Calculated properties

V10MnCuSi4 in I-42m
functional: r2SCAN
volume: 12.5 Å³/atom

C4H3N3 in Pc, external pressure of 3 GPa
functional: rVV10
volume: 9.0 Å³/atom
experiment: C4H3N3 (Pc) at ambient pressure: volume = 10.74 Å³/atom (158 K, diffraction)

Ni3Pt4Cu in P4/mmm, uniaxial strain ε = +1% along [001]
functional: LDA
volume: 12.6 Å³/atom

ordered Ge0.6Sn0.4S0.6Te0.4 in Cm
functional: PET-OMAD-S (machine-learned potential)
volume: 24.1 Å³/atom